First-principles data

We ran TPSS on Sn2SSe in R-3m, No. 166 (-3% biaxial strain in the (10-10) plane) and found that its volume is 25.2 Å³/atom.

We ran GGA-PBEsol on Cs2AgGaCl6 in P4/mmm, No. 123 (at 1 GPa) and found that its volume is 25.7 Å³/atom.

We ran GFN1-xTB (tight binding) on Pt in Fm-3m and found that its volume is 17.3 Å³/atom. In experiments on it, the volume is 15.08 Å³/atom (diffraction).

When Zn4Te3S in Cm is calculated with r²SCAN, the volume is 26.2 Å³/atom.

We ran r2SCAN+rVV10 on Se in Pm-3m, No. 221 and found that its volume is 22.0 Å³/atom. In the lab, Se (P21/c) shows a volume of 28.47 Å³/atom (173 K, diffraction).

We ran DFT-LDA on L12 NbRu3 (at 7.5 GPa) and found that its volume is 13.8 Å³/atom.

We ran MACE-MPA-0 (machine-learned potential) on La4MnFe3Si4 in P-4m2, No. 115 (+4.5% biaxial strain in the (110) plane) and found that its volume is 21.4 Å³/atom.

When RuCo2PdSi8 in Pmmm, No. 47 (at 8 GPa) is calculated with GGA-PBEsol, the volume is 13.2 Å³/atom.

When Cs4HFBr2 in Cmmm, No. 65 (-3.6% biaxial strain in the (010) plane) is calculated with GGA-PBE, the volume is 36.6 Å³/atom.

When Cu4Ag2GaSn in Amm2, No. 38 is calculated with r²SCAN, the volume is 14.8 Å³/atom.

We ran GGA-PBEsol on NaAu2Ni2P4 in P-3m1, No. 164 and found that its volume is 17.0 Å³/atom.

We ran MACE-MPA-0 (machine-learned potential) on AgGaSeS in I2_12_12_1, No. 24 and found that its volume is 23.9 Å³/atom.

When Sc2InAlO6 in R3, No. 146 is calculated with SevenNet-0 (machine-learned potential), the volume is 11.4 Å³/atom.

When CuGaSSe in Cc is calculated with PET-OMat-S (machine-learned potential), the volume is 20.8 Å³/atom.

We ran GGA-PBEsol on TiIrSi2 in P2_1/m, No. 11 (+1.5% uniaxial strain along [001]) and found that its volume is 14.0 Å³/atom.

We ran WC on CaAl2C2 in P2/m, No. 10 and found that its volume is 14.6 Å³/atom.

When TaC in P6_3/mmc, No. 194 is calculated with PET-OMat-S (machine-learned potential), the volume is 13.2 Å³/atom. In experiments on TaC (Fm-3m), the volume is 11.04 Å³/atom (diffraction).

When Rb2PbO3 in Cmcm, No. 63 is calculated with GGA-PBEsol, the volume is 20.1 Å³/atom. Experimentally, Rb2PbO3 (Cmc21) has a volume of 20.34 Å³/atom (diffraction).

We ran PET-OMat-S (machine-learned potential) on Hf6CoNi3Si6 in Cm, No. 8 (+0.75% biaxial strain in the (001) plane) and found that its volume is 15.4 Å³/atom.

We ran r2SCAN+rVV10 on HfPdSe4 in P2/m, No. 10 and found that its volume is 23.2 Å³/atom.

When CeCu2Ge2 in I4/mmm is calculated with GGA-PBE, the volume is 17.7 Å³/atom.

We ran GGA-PBE on MgZnO2 in Cm, No. 8 (-2% uniaxial strain along [100]) and found that its volume is 12.2 Å³/atom.

When WMoS2Se2 in R3m, No. 160 is calculated with PBE+D3(BJ), the volume is 18.5 Å³/atom.

When zinc-blende ZnS in F-43m, No. 216 (-1.5% biaxial strain in the (001) plane) is calculated with PBE+D3, the volume is 19.4 Å³/atom. Experimentally, unstrained ZnS (F-43m) has a volume of 20.51 Å³/atom (diffraction).

We ran GGA-PBE on AgAl2Au in Cmmm and found that its volume is 17.5 Å³/atom.

When BaZrIr6Si4 in P6/mmm is calculated with GGA-PBE, the volume is 16.8 Å³/atom.

When Nb3Ru6Co2Ni in Pmm2, No. 25 (at 12 GPa) is calculated with GGA-PBE, the volume is 13.3 Å³/atom.

We ran GGA-PBE on Y2ScInN4 in Cm, No. 8 (-0.75% uniaxial strain along [100]) and found that its volume is 13.5 Å³/atom.

We ran PET-MAD-S 1.6 (machine-learned potential) on SnGe5N8 in R-3m, No. 166 (at 2 GPa) and found that its volume is 10.4 Å³/atom.

We ran LAK on Pb2GeSi in C2/m, No. 12 and found that its volume is 33.1 Å³/atom.

We ran PBE+D3(BJ) on AgH4SbO4 in P2/m, No. 10 and found that its volume is 10.8 Å³/atom.

We ran EAM (force field) on hcp Re (+1.5% biaxial strain in the (0001) plane) and found that its volume is 15.0 Å³/atom. Experimentally, unstrained Re (P63/mmc) has a volume of 14.71 Å³/atom (diffraction).